According to DFT-LDA, the (001) Cr2Ge6Mo surface (C222) (film 20.0 angstroms in thickness) (remark: doubtful) has a surface energy γ of 1.50 J/m^2.
At the rev-vdW-DF2 level, the (110) C5TaZr4 surface (I4/mmm) (film 6.9 angstroms in thickness) shows a vacuum work function of 4.01 eV.
At the DFT-LDA level, the (100) As2In3P surface (C2) (film 12.6 angstroms in thickness) shows a calculated VBM–CBM gap of 0.67 eV. Experiment gives bulk As2In3P (alloy, F-43m) a band gap of 0.7 eV (0 K, transmission edge and photoluminescence).
According to GGA-PBE, the (001) orthorhombic bismuth selenide surface (film 11.4 angstroms in thickness) has a calculated minimum vertical band gap of 1.437 eV. In the lab, bulk Bi2Se3 (tetradymite, R-3m) shows a band gap of 0.27 eV (298 K).
At the MACE-MPA-0 (machine-learned potential) level, the (001) zinc metastannate surface (C2/m) (film 17.7 angstroms in thickness) shows a surface energy γ of 0.61 J/m^2.
According to GGA-PBEsol, neutral interstitial H in wurtzite aluminum arsenide (P63mc) (arsenic-rich, 36 atoms/cell) has a ΔEf of 1.62 eV.
According to HSE06 hybrid DFT, the (0001) surface of 4H-Ge (P63/mmc) (20.0 Å film, hydrogen-capped) has a calculated VBM–CBM gap of 0.63 eV.
At the PET-OMAD-S (machine-learned potential) level, the (010) AlGaNP surface (Cm) (film 5.2 angstroms in thickness) shows a surface energy γ of 1.02 J/m^2.
At the PET-OMAD-S (machine-learned potential) level, S2SeTe3Zn6 (P-4m2) shows a B0 of 58 GPa.
At the GGA-PBE level, a Zr atom occupying a Hf lattice site (site 2 of 2) in Hf3OTi3 (Cm) (with 16.7% zirconium) shows a lattice parameter along the a axis of 5.417 Å, a b-axis lattice constant of 9.220 Å, a c-axis lattice parameter of 4.933 Å, a mean dopant–nearest-neighbour distance of 2.283 Å and a relative change in volume per atom of 0.420 %.
According to DFT-LDA, the (11-20) cesium dichloroiodide surface (R-3m) (film 15.0 angstroms in thickness) has an electron affinity of 3.83 eV.
At the GGA-PBE level, the neutral B vacancy in Al5BN6 (R3) (48-atom host supercell) shows an average displacement of first-nearest-neighbor atoms away from the defect site of 0.372 Å and a maximum host-atom displacement of 0.443 Å.
At the PBE+D3(BJ) level, neutral interstitial Li in ordered Mg0.5Zn0.5O (Cmmm) (32-atom host supercell) shows a calculated widest gap in the density of states around EF of 1.922 eV and a calculated ε(lowest unoccupied) − ε(highest occupied) of 0.000 eV. In experiments on Mg0.5Zn0.5O (alloy), the band gap is 4.5 eV (film).
According to revPBE, defect chalcopyrite cadmium gallium selenide (I-4) has a formation energy of -0.66 eV atom⁻¹.
At the GGA-PBEsol level, Al3As2Sb (Imm2) shows a volume of 24.9 Å³/atom.
According to GGA-PBEsol, the (11-20) ordered Cd0.8Hg0.2S surface (R3m) (film 8.3 angstroms in thickness) has an electron affinity of 4.47 eV.
According to GLLB-SC, the (010) AlAs3Ga2 surface (Imm2) (film 6.1 angstroms in thickness) has a calculated minimum vertical band gap of 1.572 eV.
At the DFT-LDA level, the (010) GeO4Ti surface (Cmmm) (film 9.6 angstroms in thickness) shows an electron affinity of 7.00 eV.
According to SevenNet-l3i5 (machine-learned potential), the (10-10) hexagonal close-packed aluminum surface (film 12.3 angstroms in thickness) has a surface energy γ of 0.67 J/m^2. Experiment gives Al (fcc, Fm-3m) a mean surface energy of 1.14 J/m².
At the GGA-PBEsol level, the (110) Al2CuNi surface (P4/mmm) (film 8.3 angstroms in thickness) shows a density of electronic states g(E) within roughly 0.2 eV on either side of the Fermi level of 0.375 states/eV per atom.
At the DFT-LDA level, the neutral As vacancy in ordered TaAs0.5P0.5 (Imm2) (36-atom host supercell) shows a density of electronic states g(E) within roughly 0.4 eV on either side of the Fermi level of 0.311 states/eV per atom.
At the DFT-LDA level, a Ni atom occupying a Li lattice site (site 3 of 3) in Li7O6Ta (R3) (with 14.3% nickel) shows a lattice parameter along the a axis of 5.487 Å, a c-axis lattice parameter of 14.45 Å, an average distance from the dopant site to its 3 nearest neighbors of 2.087 Å and a relative change in volume per atom of 2.339 %.
According to PET-OMat-S+D3(BJ) (machine-learned potential), Cu3S3SeTa (R3m) has a B0 of 45 GPa.
At the DFT-LDA level, boron nitride (Fmm2) shows a CBM effective mass of 0.47 m_e.
According to rigid-ion Morse (force field), the (100) O6SnSr2Ti surface (I4/m) (film 11.2 angstroms in thickness) (remark: doubtful) has a surface energy γ of 1.68 J/m^2.
At the GGA-PBEsol level, Rb4F2BrCl (P4/m) (remark: doubtful: it includes the strain energy of another functional's geometry) shows a formation energy of -2.22 eV atom⁻¹.
At the GGA-PBEsol level, ordered Ga0.5Al0.5P0.5Sb0.5 (R3m) shows a density of electronic states g(E) within roughly 0.4 eV on either side of the Fermi level of 0.095 states/eV per atom.
At the vdW-DF2 level, a sheet of HfS3 (P21/m) (2 layers) shows an electron affinity of 5.06 eV.
According to GGA-PBE, a nanosheet of MoS2Se2Ta has a vacuum work function of 5.66 eV.
According to rSCAN, the (010) surface of Ga2Al3 (Immm) (6.2 Å film) has a vacuum work function of 4.59 eV.
At the GGA-PBEsol level, ordered In0.25Al0.75As0.75Sb0.25 (Cm) shows a formation energy of -0.29 eV atom⁻¹.
According to GGA-PBE, the (11-20) Cl4PbSr surface (R-3m) (film 10.0 angstroms in thickness) has an ionization potential (IP) of 6.85 eV.